DFT results

Within PBE+D3(BJ), the (100) surface of GeSiO4 (space group Pmn21) (6.9 Å film) is found to have an ionization potential (IP) of 6.71 eV.

Experiment gives NbC (Fm-3m) a volume of 11.16 Å³/atom (diffraction). rock-salt NbC (space group Fm-3m) was studied in PET-OMat-S (machine-learned potential), where its mean atomic volume equals 11.4 Å³ per atom.

Within r²SCAN+D3(BJ), an atomically thin sheet of ZrSn3S8 (space group P2/m) (1 layer) is found to have a mean nearest-neighbour distance of 2.563 Å, a z_max − z_min of the atomic positions of 2.987 Å, a unit cell dimension a of 3.662 Å and a b-axis length of 12.73 Å.

Sc2TaNbN4O2 (space group Amm2) was studied in HSEsol, where its calculated E_gap equals 2.25 eV.

Within rigid-ion Morse (force field), SnSiO4 (space group Cmmm) is found to have a mean atomic volume of 10.1 Å³ per atom.

A neutral O self-interstitial in YScTa2O8 (space group P2) (24-atom cell, from the pure elements) was studied in MACE-MPA-0 (machine-learned potential), where its formation enthalpy equals 1.39 eV.

Within DFT-PBE, the (010) face of W2Mo (space group Fmmm) (8.9 Å film) is found to have a WF of 4.84 eV.

Within DFT-r2SCAN, Zn7S4Se2Te (space group R3m) is found to have a unit cell dimension a of 3.942 Å and a c-axis lattice parameter of 67.64 Å.